Computed values

| compound | space group | measured | method | volume [Å³/atom] |
|---|---|---|---|---|
| Al<sub>4</sub>PAs<sub>2</sub>Sb | I-4 | - | DFT-PBEsol | 23.7 |
| Sc<sub>5</sub>Fe | C2/m | - | DFT-PBEsol | 20.7 |
| CaPtAl | P4/nmm | CaPtAl (Pnma): volume 19.82 Å³/atom (293 K, diffraction) | DFT-PBEsol | 20.6 |
| Sr<sub>4</sub>Te<sub>3</sub>S | Pm-3m | - | DFT-PBEsol | 34.0 |
| FeRuP<sub>2</sub> | C2 | - | DFT-HSE06 | 12.4 |
| Ta<sub>4</sub>Mo<sub>3</sub> | R3m | - | SevenNet-0 (machine-learned potential) | 17.1 |
| MoWCo4Ni2 | Cmmm | - | DFT-PBEsol | 11.3 |
| Cs<sub>4</sub>IrO<sub>4</sub> | C2/m | - | DFT-r2SCAN | 24.8 |
| Pb<sub>4</sub>Sn<sub>4</sub>Se<sub>2</sub>TeS<sub>5</sub> | Pm | - | PET-OMat-S (machine-learned potential) | 28.1 |
| SrAu<sub>3</sub>Sn<sub>3</sub> | Pmmn | - | DFT-PBEsol | 23.5 |
| GaSiO3 | P-31m | - | DFT-r2SCAN | 11.5 |
| columbium | Cccm | Nb (Im-3m): volume 18.56 Å³/atom (diffraction) | DFT-r2SCAN | 18.5 |
| TiNb<sub>2</sub>Mo<sub>3</sub> | Cmm2 | - | DFT-PBEsol | 16.1 |
| Pd<sub>3</sub>Se<sub>4</sub> | C2/m | - | DFT-r2SCAN | 19.7 |
| PtCu2Al2 | P3m1 | - | MACE-MPA-0 (machine-learned potential) | 15.1 |
| Hf<sub>3</sub>CdHg<sub>2</sub>Ga<sub>6</sub> | C2/m | - | DFT-r2SCAN | 18.0 |